Computed values

DFT (PBE) gives TiTaGe2 [R-3m] a volume of 18 Å³ per atom.
DFT (PBEsol) predicts that InBPSb [R3m] (+1.5% biaxial strain in the (0001) plane) has an effective mass of electrons of 0.21 m_0.
DFT (PBEsol) gives lithium iodide (LiI) [P6_3/mmc] a volume of 26 Å³ per atom. Measurements on LiI (Fm-3m) find a volume of 27.00 Å³/atom (diffraction).
SCAN predicts that cubic boron arsenide [F-43m] ([111] axis strained by +4.5%, remaining dimensions unchanged) has an effective mass of electrons of 0.32 m_0.
PBE+D3(BJ) gives T2-MgAl2C2 [P-3m1] ((11-20) plane strained biaxially by -1.6%) an E(ε) − E(0) of 6.016 meV/atom and a mean biaxial stress (tension positive) of -5.257 GPa.
LAK predicts that Pb3NBi [Pm-3m] (in the Ca3NBi lattice) has a computed E_gap of 0.0 eV.
DFT (PBEsol) predicts that NiAs-type ScTe [P63/mmc] (+1.2% uniaxial strain along [0001]) has a lowest zone-centre optic mode frequency (negative when imaginary) of 118.4 cm-1, a ρ_ab (phonon-limited, 300 K) of 56.82 μΩ·cm, a c-axis electron-phonon resistivity at 300 K of 38.49 μΩ·cm, an electron-phonon coupling constant λ of 0.391 and an electron mean free path (EMFP) at 300 K of 3.873 nm.
r2SCAN meta-GGA predicts that YNi2 [Fd-3m] has a DOS near E_F (about ±0.2 eV) of 0.466 states/eV per atom.
PET-OMAD-S (machine-learned potential) predicts that FeSi-type osmium monosilicide has a bulk modulus B of 199 GPa.
SevenNet-0 (machine-learned potential) predicts that fluorite ceria (-1% [111] uniaxial strain) has a volume of 14 Å³ per atom. As measured, unstrained CeO2 (Fm-3m) has a volume of 13.18 Å³/atom (298 K, diffraction).
PET-OMAD-S (machine-learned potential) predicts that Ta2Co [I4/mcm] has a single-crystal elastic constant C44 of 81.09 GPa, a Voigt-Reuss-Hill Poisson ratio ν_VRH of 0.348, an aggregate compressional wave velocity V_P of 4.409 km/s, an aggregate shear-wave velocity V_S of 2.130 km/s and a Debye temperature from elastic constants of 288.6 K.
DFT (PBEsol) gives CaRu2P2 [I4/mmm] (in the CaNi2P2 lattice) a ρ_ab (phonon-limited, 300 K) of 12.63 μΩ·cm, a c-axis electron-phonon resistivity at 300 K of 7.674 μΩ·cm, an electron-phonon coupling constant λ of 0.222 and an electron mean free path (EMFP) at 300 K of 14.21 nm.
DFT-LDA predicts that zinc-blende ZnSe [F-43m] (-2% [001] uniaxial strain) has a harmonic mean of the directional hole effective masses of 0.196 m_0. As measured, unstrained ZnSe (zincblende, F-43m) has a hole mass of 0.6 m_e (300 K).
PBE+D3(BJ) predicts that MgZn3Se4 [I-42m] has an effective mass of electrons of 0.13 m_0.
PET-OMat-S+D3(BJ) (machine-learned potential) gives half-Heusler LiZnAs [F-43m] (-2% biaxial strain in the (001) plane) a volume of 16 Å³ per atom.
PBE+SOC gives HfNiGe [F-43m] a computed minimum direct energy gap of 1.045 eV.
GFN1-xTB (tight binding) predicts that 2H-silicon carbide [P6_3mc] ((10-10) plane strained biaxially by +1%) has a computed E_gap of 2.6 eV. In experiments on unstrained SiC (2H, P63mc), the band gap is 3.2 eV.
DFT (PBEsol) gives In2AlPSb2 [I-4m2] a Debye temperature from elastic constants of 247.4 K.
DFT (PBE) predicts that Cs2NaYBr6 [Fm-3m] (on the lattice of Cs2NaYCl6) (remark: doubtful) has a harmonic mean of the directional hole effective masses of 1.085 m_0.
HSE06@PBE gives SrAgP [P6_3/mmc] a computed minimum direct energy gap of 1.071 eV.
BLYP predicts that Ta2RuAl [I4/mmm] (in the Ta2RuCu lattice) has a DOS near E_F (about ±0.2 eV) of 1.015 states/eV per atom and a mean magnitude of the group velocity on the Fermi surface of 3.903 10⁵ m/s.
DFT (PBEsol) predicts that TiAlN2 [I-42d] has a single-crystal elastic constant C33 of 253.3 GPa, a single-crystal elastic constant C44 of 103.7 GPa, a Voigt-Reuss-Hill Poisson ratio ν_VRH of 0.330, an aggregate compressional wave velocity V_P of 8.950 km/s, an aggregate shear-wave velocity V_S of 4.510 km/s and a Debye temperature from elastic constants of 672.5 K.
DFT (PBEsol) predicts that WVN2 [P-6m2] has a ΔE_f of -0.9 eV per atom.
DFT (PBEsol) predicts that C15 LaPt2 [Fd-3m] has a bulk modulus B of 165 GPa.
DFT (PBE) predicts that Ag3Rh [P-6m2] (in the Ru3Rh lattice) has a DOS near E_F (about ±0.2 eV) of 0.655 states/eV per atom and a mean magnitude of the group velocity on the Fermi surface of 4.784 10⁵ m/s.
r2SCAN meta-GGA predicts that SnSi7 [I-42m] has a volume of 22 Å³ per atom.
DFT (PBEsol) predicts that antifluorite sodium selenide (+3% [001] uniaxial strain) has a mass density of 2.633 g/cc, an average nearest-neighbor distance of 2.948 Å, a shortest Na nearest-neighbour distance of 2.948 Å, a distance from Na to its farthest first-shell neighbor of 2.948 Å and an average lateral strain of -0.712 %. As measured, unstrained Na2Se (Fm-3m) has a density of 2.62 g/cm³ (298 K).
DFT-LDA predicts that cubic lutetium dihydride (at 2 GPa) has a DOS near E_F (about ±0.2 eV) of 0.190 states/eV per atom, a mean magnitude of the group velocity on the Fermi surface of 7.150 10⁵ m/s, a free-carrier plasma energy averaged over all directions of 5.187 eV and a directionally averaged resistivity–mean free path product of 13.36 10⁻¹⁶ Ω m².
DFT (PBEsol) predicts that HfZr2CN2 [I4mm] has a DOS near E_F (about ±0.2 eV) of 0.247 states/eV per atom.
WC predicts that MgZn2Se3 [I-4m2] has a bulk modulus B of 56 GPa.
PET-MAD-S 1.6+D3(BJ) (machine-learned potential) gives wurtzite ZnS [P63mc] (at 16 GPa) a volume of 17 Å³ per atom. In the lab, ZnS (P63mc) at ambient pressure shows a volume of 19.81 Å³/atom (diffraction).
DFT (PBEsol) gives Nb2TiC3 [P-3m1] a resistivity ρ at 300 K of 18 μΩ·cm.